Formula, Symmetry, Case, measured, Method, Remark, Result
B19 IrMo, Pmma, -2% biaxial strain in the (001) plane, unstrained IrMo (Pmma): volume 14.64 Å³/atom (diffraction), HSEsol+SOC, -, volume 13.9 Å3/atom
Sr2HFCl2, P-4m2, -, -, TPSS, -, ΔEf -2.47 eV atom⁻¹
Pb4SSe2Te, R3m, at 1.5 GPa, -, r2SCAN+SOC, doubtful: the gap is so narrow that the bands may be crossed or inverted, calculated bandgap energy 0.06 eV
SnNi8, I4/mmm, +1.5% biaxial strain in the (001) plane, -, HSE06 hybrid DFT, doubtful: it relaxed to a cell whose proportions differ from the given one's by over 8%, net magnetization 0.59 μ_B/atom
IrTi3Zr2, R-3m, -, -, r2SCAN meta-GGA, -, c-axis resistivity–mean free path product 13.47 10⁻¹⁶ Ω m²
CdSO4, Cmcm, on the lattice of MgSO4, -, HSE06 hybrid DFT, -, calculated bandgap energy 6.01 eV
LuSi2, I41/amd, -, -, r2SCAN meta-GGA, -, electrical resistivity at 300 K 31.1 μΩ cm
Mn6SiGe2, P-62m, -, -, r2SCAN meta-GGA, -, transverse sound velocity vt of the polycrystalline aggregate 3.148 km s⁻¹; Debye temperature from elastic constants 435.9 K
Ga4InSb5, R3m, +2.4% biaxial strain in the (0001) plane, -, DFT (PBEsol), -, elastic strain energy 10.25 meV per atom; mean in-plane normal stress in the tension-positive convention 2.248 GPa
Ga2AlBAs4, P-42m, -, -, r2SCAN meta-GGA, -, volume 20.3 Å3/atom
MgCu4Sn, F-43m, -, -, HSE06 hybrid DFT, -, wavenumber of the lowest-lying optical phonon at the Brillouin zone centre (negative if imaginary) 70.14 cm^-1
ferroelectric LiTaO3, R3c, -, "thermal conductivity 4.2 W/(m K) (single crystal), thermal conductivity 4.04 W/(m K) (single crystal, manufacturer's value)", r2SCAN meta-GGA, doubtful: two programs disagree under PBEsol, orientation-averaged phonon thermal conductivity at room temperature 6.666 W/(m K); phonon thermal conductivity perpendicular to the c-axis at room temperature 5.828 W/(m K); direction-averaged lattice contribution to the thermal conductivity at room temperature with every element isotopically pure 6.678 W/(m K)